DFT results

Calculations on HfGeO4 [Pc] with PBE0@PBE yield a computed electronic band gap of 6.28 eV.
Calculations on Pb2ZnO3 [C2/m] with r²SCAN yield a conduction-band effective mass of 0.70 m_e.
Calculations on Sr2PbTiO6 [P4mm] with GGA-PBE (remark: doubtful: it includes the strain energy of another functional's geometry) yield an energy per atom referenced to the P4/mmm structure of -41.55 meV per atom.
In the lab, unstrained SrTiO3 (Pm-3m) shows a volume of 11.85 Å³/atom (diffraction). With GGA-PBEsol, we obtain for cubic SrTiO3 (uniaxially strained by -1.2% along [111]) a volume per atom of 11.8 Å3/atom.
With LDA, we obtain for Cs2HgF4 [I4/mmm] a volume per atom of 20.4 Å3/atom.
With GGA-PBEsol, we obtain for Ta2Se5 [Pmm2] a volume per atom of 25.5 Å3/atom.
As measured, CdS (hexagonal) has a band gap of 2.5 eV (direct, bulk). With PBE0@PBE, we obtain for rock-salt CdS [Fm-3m] a computed electronic band gap of 1.81 eV.
In experiments on unstrained Si3N4 (P31c), the volume is 10.49 Å³/atom (diffraction). With SevenNet-0 (machine-learned potential), we obtain for α-Si3N4 (uniaxially strained by -3% along [1-100]) a volume per atom of 10.5 Å3/atom.
With GGA-PBE, we obtain for Ta4Co2C [Fd-3m] a formation energy of -0.39 eV per atom.
Calculations on InSc3N4 [P-6m2] (applied [11-20]–[0001] shear of +1.5%) with PBE+D3(BJ)-ATM yield a conduction-band effective mass of 0.26 m_e.
Calculations on a 2D slab of SnSe with GGA-PBEsol (remark: doubtful) yield a conduction-band effective mass of 0.12 m_e.
With GGA-PBEsol, we obtain for CsCoCl3 [R-3m] (remark: not the ground state) a ρ of 4.015 g/cm^3, a nearest-neighbor distance averaged over all atoms of 2.621 Å, a lattice constant a of 7.063 Å, a unit cell dimension c of 25.69 Å and an average distance from the Co site to its 6 nearest neighbors of 2.407 Å.
With PBE0, we obtain for YScInN3 [P3m1] a computed direct band gap of 3.917 eV.
With vdW-DF-cx, we obtain for NiAuSn8 [C222] a density of states within about 0.2 eV of the Fermi energy of 0.415 states/eV per atom.
With GGA-PBEsol, we obtain for Sb2GeO5 [Cmc21] (+0.75% shear strain between [100] and [001]) a computed direct band gap of 2.286 eV.
With LDA, we obtain for MnOsSn [P63/mmc] a density of states within about 0.2 eV of the Fermi energy of 0.810 states/eV per atom, a near-EF spin polarization of 21.82 % and a maximum local spin moment of 2.802 μB.
Calculations on Sc4GaN5 [C2/m] (+2% biaxial strain in the (100) plane, other dimensions held) with GGA-PBE (remark: doubtful) yield an energy relative to the unstrained structure of 12.65 meV per atom.
Calculations on Al2PSb [R3m] (uniaxially strained by -1% along [0001]) with HSE06@PBE yield a computed electronic band gap of 1.01 eV.
With GGA-PBE, we obtain for ScY2AlO6 [R3] a volume per atom of 12.4 Å3/atom.
As measured, C (Fmmm) has a volume of 8.74 Å³/atom (diffraction). Calculations on C [Fmmm] with rev-vdW-DF2 yield a volume per atom of 8.8 Å3/atom.
Calculations on Mg3SeTe2 [Imm2] (+2.25% (010) biaxial strain, out-of-plane dimension fixed) with CHGNet 0.3.0 (machine-learned potential) yield an energy relative to the unstrained structure of 9.107 meV per atom and a mean in-plane stress σ∥ (positive = tensile) of 1.946 GPa.
As measured, Cs2PdCl6 (Fm-3m) has a highest zone-centre phonon of 338 cm⁻¹ (powder, far-infrared ATR peak). With PET-MAD-S 1.6+D3(BJ) (machine-learned potential), we obtain for Cs2PdCl6 [Fm-3m] (remark: without LO-TO splitting) a maximum zone-center phonon frequency (no LO-TO splitting) of 335 1/cm.
With PET-OMat-S (machine-learned potential), we obtain for Y2GaN3 [I4/mmm] a lowest zone-center optical phonon frequency (negative if imaginary) of -245.2 1/cm.
With PET-OMat-S (machine-learned potential), we obtain for AgCu3Al [R3m] a formation energy of 0.01 eV per atom.